Simulation summary

Experimentally, LiN3 (C2/m) has a bulk modulus of 19.1 GPa (equation of state). Within MS2, monoclinic lithium azide [#12] is found to have a K0 of 33 GPa.